Simulation summary

| Formula | Space group | System | Method | Volume [Å³/atom] | experiment |
|---|---|---|---|---|---|
| Mg2YFe2 | I4/mmm | - | optB88-vdW | 18.9 | - |
| Ti3Zn2Ga | P4/mmm | +1.5% biaxial strain in the (001) plane | PET-OMat-S (machine-learned potential) | 15.7 | - |
| Sr3SiCl2 | Immm | - | r²SCAN | 31.3 | - |
| RbTlS2 | P-6m2 | - | SCAN+rVV10 | 31.2 | - |
| Ti2Ga | Cmcm | - | r²SCAN+SOC | 16.1 | Ti2Ga (P63/mmc): volume 16.15 Å³/atom (diffraction) |
| MgCdSi2P4 | I-4 | +1.2% biaxial strain in the (001) plane | LDA | 20.7 | - |
| Mg4Te3Se | Pmm2 | - | optB88-vdW | 32.3 | - |
| α-LiIO3 | - | - | PET-OMAD-S+D3(BJ) (machine-learned potential) | 12.0 | volume 13.44 Å³/atom (diffraction) |
| Pt5Au | P4/mmm | at 15 GPa | TPSS | 14.9 | - |
| LaCaNiCu | Amm2 | - | GGA-PBEsol | 22.2 | - |
| TaRuSb | F-43m | - | GGA-PBEsol | 19.1 | - |
| stannite Cu2ZnSnSe4 | - | - | GGA-PBEsol | 22.6 | volume 22.93 Å³/atom (diffraction) |
| YNiAl2 | Cmcm | - | r²SCAN+rVV10 | 17.6 | - |
| K2ZrRuO6 | Fm-3m | - | GGA-PBEsol | 12.6 | - |
| NbRuIr | P6_3/mmc | - | HISS+SOC | 15.0 | - |
| AgGaP2S6 | C2 | - | r²SCAN+D3(BJ) | 20.4 | - |
| Si4GeSn3 | Cmm2 | - | HSE | 25.4 | - |
| ScSb2S4Br | C2/m | - | SevenNet-l3i5 (machine-learned potential) | 25.5 | - |
| TiO2 | C2/m | - | PET-OMat-S (machine-learned potential) | 12.0 | TiO2 (P42/mnm): volume 10.39 Å³/atom (300 K, diffraction) |
| BaCd3Sn2O8 | Pm | - | r²SCAN | 13.7 | - |
| CaSc2O4 | Fd-3m | - | r²SCAN | 13.3 | CaSc2O4 (Pnma): volume 11.80 Å³/atom (diffraction) |
| GaIn4As3Bi2 | R3m | - | vdW-DF2 | 35.7 | - |
| InAl3N3As | Pm | - | SevenNet-l3i5 (machine-learned potential) | 14.3 | - |
| NbCrCo | Imma | - | GGA-PBEsol | 12.8 | - |
| Mn3RhAs | P-4m2 | - | GGA-PBEsol | 16.8 | - |
| Ba2HgO2Br2 | C2/m | - | r²SCAN+D4 | 26.3 | - |
| SiGeC2 | P-4m2 | - | GGA-PBEsol | 11.1 | - |
| AuCu4Sn | F-43m | - | MS1 | 13.8 | - |
| In7Sn2 | P-31m | - | GGA-PBEsol | 25.8 | - |
| Cu3Si2 | R-3m | - | r²SCAN | 12.2 | - |
| Ca3AuN | Pm-3m | -2.4% uniaxial strain along [001] | PET-MAD-S 1.6 (machine-learned potential) | 21.9 | unstrained Ca3AuN (Pm-3m): volume 22.42 Å³/atom (diffraction) |
| CaPd2Sn | R-3m | - | GGA-PBEsol | 20.4 | - |